First-principles data

Formula; Symmetry; Functional; Result; experiment
monoclinic Tl₂CdTe₂; P2₁/c, #14; HSE06; theoretical direct gap E_g^dir 1.64 eV; -
rhombohedral Ca₄IrO₆; R3̄c, #167; HSE06; "theoretical direct gap E_g^dir 1.39 eV; mass per unit volume 5.31 g/cm³; E_hull (compound itself excluded from the hull) 22 meV per atom"; -
tetragonal Ba₂HfO₄; I4/mmm, #139; HSE06; "theoretical direct gap E_g^dir 5.05 eV; theoretical band gap including spin-orbit coupling 4.85 eV"; -
orthorhombic Rb₂TiO(P₂O₇); Pnma, #62; HSE06; theoretical direct gap E_g^dir 5.80 eV; -
Dion–Jacobson RbLaTa₂O₇; -; HSE06; "theoretical direct gap E_g^dir 4.07 eV; theoretical band gap including spin-orbit coupling 3.86 eV; mass per unit volume 6.84 g/cm³; E_hull (compound itself excluded from the hull) 16 meV per atom"; optical gap 3.88 eV (roughly, at an unstated temperature, from a Tauc plot, on a powder)
orthorhombic HgZn₂Te₂S; Cmc2₁, #36; HSE06; theoretical direct gap E_g^dir 1.61 eV; -
α-Zn₂V₂O₇; -; HSE06; theoretical direct gap E_g^dir 4.15 eV; -
orthorhombic BaAu₂SnS₄; C222₁, #20; HSE06; "theoretical direct gap E_g^dir 1.82 eV; theoretical band gap including spin-orbit coupling 1.40 eV"; -